First-principles data

SevenNet-0 (machine-learned potential) predicts that Ni3AuN in Pm-3m has a shear modulus (Hill average) of 43.70 GPa, a Young's modulus (Hill average) of 118.5 GPa, a highest zone-centre vibration of the computed cell of 605.6 cm⁻¹, a Poisson's ratio (Hill average) of 0.356, a longitudinal speed of sound in a polycrystal of 4.131 km/s and a transverse speed of sound in a polycrystal of 1.951 km/s.
SevenNet-0 (machine-learned potential) predicts that HfNiSi2 in Pmn21 has a shear modulus (Hill average) of 43.24 GPa, a Young's modulus (Hill average) of 118.5 GPa, a Poisson's ratio (Hill average) of 0.370, a longitudinal speed of sound in a polycrystal of 4.939 km/s, a transverse speed of sound in a polycrystal of 2.240 km/s and an elastic Debye temperature of 311.0 K.
PET-OMat-S (machine-learned potential) gives Rh2Ni in P-3m1 a shear modulus (Hill average) of 120.5 GPa, a Young's modulus (Hill average) of 306.4 GPa, an elastic constant C11 of 413.6 GPa, an elastic constant C12 of 144.2 GPa, an elastic constant C13 of 125.0 GPa and an elastic constant C33 of 390.4 GPa.
rev-vdW-DF2 gives H2FeO2 in P-3m1 a shear modulus (Hill average) of 31.09 GPa, a Young's modulus (Hill average) of 79.07 GPa, an elastic constant C11 of 117.4 GPa, an elastic constant C12 of 44.24 GPa, an elastic constant C13 of 34.11 GPa and an elastic constant C33 of 75.13 GPa.
PET-MAD-S 1.6 (machine-learned potential) gives HfTi4N5 in I4/mmm a shear modulus (Hill average) of 146.7 GPa, a Young's modulus (Hill average) of 366.4 GPa, an elastic constant C11 of 436.2 GPa, an elastic constant C12 of 206.8 GPa, an elastic constant C13 of 99.25 GPa and an elastic constant C33 of 505.4 GPa. Measurements on Ti0.8Hf0.2N (alloy, Fm-3m) find a Young's modulus of 447 GPa (film, Berkovich nanoindentation).
PET-MAD-S 1.6 (machine-learned potential) predicts that Hg3Cd5S7Se in P3m1 has a shear modulus (Hill average) of 13.87 GPa, a Young's modulus (Hill average) of 38.48 GPa, an elastic constant C11 of 77.37 GPa, an elastic constant C12 of 51.02 GPa, an elastic constant C13 of 42.04 GPa and an elastic constant C33 of 85.77 GPa.
GGA-PBEsol predicts that Cd3Hg2ZnTe6 in P3m1 has a shear modulus (Hill average) of 14.67 GPa, a Young's modulus (Hill average) of 39.48 GPa, an elastic constant C11 of 62.30 GPa, an elastic constant C12 of 34.91 GPa, an elastic constant C13 of 28.31 GPa and an elastic constant C33 of 77.01 GPa.
PET-OMat-S (machine-learned potential) predicts that RePd12 in Im-3 has a shear modulus (Hill average) of 47.59 GPa, a Young's modulus (Hill average) of 129.9 GPa, an elastic constant C11 of 237.8 GPa, an elastic constant C12 of 121.1 GPa, an elastic constant C44 of 41.53 GPa and a Poisson's ratio (Hill average) of 0.365.
MACE-MPA-0 (machine-learned potential) gives HgIn4Sb4Te in R3m a shear modulus (Hill average) of 15.59 GPa, a Young's modulus (Hill average) of 41.35 GPa, an elastic constant C11 of 65.58 GPa, an elastic constant C12 of 28.58 GPa, an elastic constant C13 of 24.01 GPa and an elastic constant C33 of 71.77 GPa.
MACE-MPA-0 (machine-learned potential) gives Hf2Pt3Ru3 in Pmmm a shear modulus (Hill average) of 102.5 GPa, a Young's modulus (Hill average) of 268.0 GPa, a Poisson's ratio (Hill average) of 0.308, a longitudinal speed of sound in a polycrystal of 4.756 km/s, a transverse speed of sound in a polycrystal of 2.506 km/s and an elastic Debye temperature of 332.2 K.
SevenNet-0 (machine-learned potential) gives Ga6P2BiSb3 in P3m1 a shear modulus (Hill average) of 16.05 GPa, a Young's modulus (Hill average) of 42.82 GPa, an elastic constant C11 of 61.78 GPa, an elastic constant C12 of 31.93 GPa, an elastic constant C13 of 31.20 GPa and an elastic constant C33 of 76.10 GPa.
PET-OMAD-S (machine-learned potential) predicts that Hf3ZrRu4 in C2/m has a shear modulus (Hill average) of 93.39 GPa, a Young's modulus (Hill average) of 241.3 GPa, a highest zone-centre vibration of the computed cell of 226.8 cm⁻¹, an energy relative to the Pmmm order of 0.041 meV/atom, a Poisson's ratio (Hill average) of 0.292 and a longitudinal speed of sound in a polycrystal of 4.963 km/s.
r²SCAN predicts that SiGe in Pmma has a shear modulus (Hill average) of 62.80 GPa, a Young's modulus (Hill average) of 151.1 GPa, a Poisson's ratio (Hill average) of 0.203, a Vickers hardness (empirical estimate) of 9.483 GPa, a longitudinal speed of sound in a polycrystal of 6.558 km/s and a transverse speed of sound in a polycrystal of 4.003 km/s.
SevenNet-l3i5 (machine-learned potential) gives IrRhCoCu in P3m1 a shear modulus (Hill average) of 55.04 GPa, a Young's modulus (Hill average) of 151.1 GPa, an elastic constant C11 of 331.7 GPa, an elastic constant C12 of 192.2 GPa, an elastic constant C13 of 126.8 GPa and an elastic constant C33 of 256.2 GPa.
PET-OMat-S (machine-learned potential) gives Zr4FeNi in I422 a shear modulus (Hill average) of 21.36 GPa, a Young's modulus (Hill average) of 60.06 GPa, an elastic constant C11 of 141.8 GPa, an elastic constant C12 of 125.1 GPa, an elastic constant C13 of 71.79 GPa and an elastic constant C33 of 144.0 GPa.
MACE-MPA-0 (machine-learned potential) predicts that RuCo2Ni2Si10 in R3m has a shear modulus (Hill average) of 44.24 GPa, a Young's modulus (Hill average) of 122.2 GPa, an elastic constant C11 of 232.1 GPa, an elastic constant C12 of 137.8 GPa, an elastic constant C13 of 134.9 GPa and an elastic constant C33 of 262.5 GPa.